Cs2AsF5 (I4mm) by DFT (PBEsol) -> V/N 22.3 Å³ per atom
Ir4LuLaB4N2 (Cmmm) by DFT (PBEsol) -> V/N 12.3 Å³ per atom
ordered AlTe0.75S0.25 (Cm) by r²SCAN+D3(BJ)-ATM -> V/N 29.4 Å³ per atom
cubic germanium telluride by r²SCAN+rVV10 -> V/N 26.1 Å³ per atom; vs experiment: volume 27.27 Å³/atom (diffraction)
Y2La3Ag (P4/mmm) by SevenNet-0 (machine-learned potential) -> V/N 33.1 Å³ per atom
AlAg (P4/mmm) by MS0 -> V/N 16.2 Å³ per atom; vs experiment: AlAg (R-3m): volume 17.18 Å³/atom (diffraction)
RuYSi (P-6m2) by DFT-LDA (remark: doubtful: it relaxed to a cell whose proportions differ from the given one's by over 8%) -> V/N 18.3 Å³ per atom
Ru3Ta2 (Fmmm) by DFT (PBEsol) -> V/N 15.4 Å³ per atom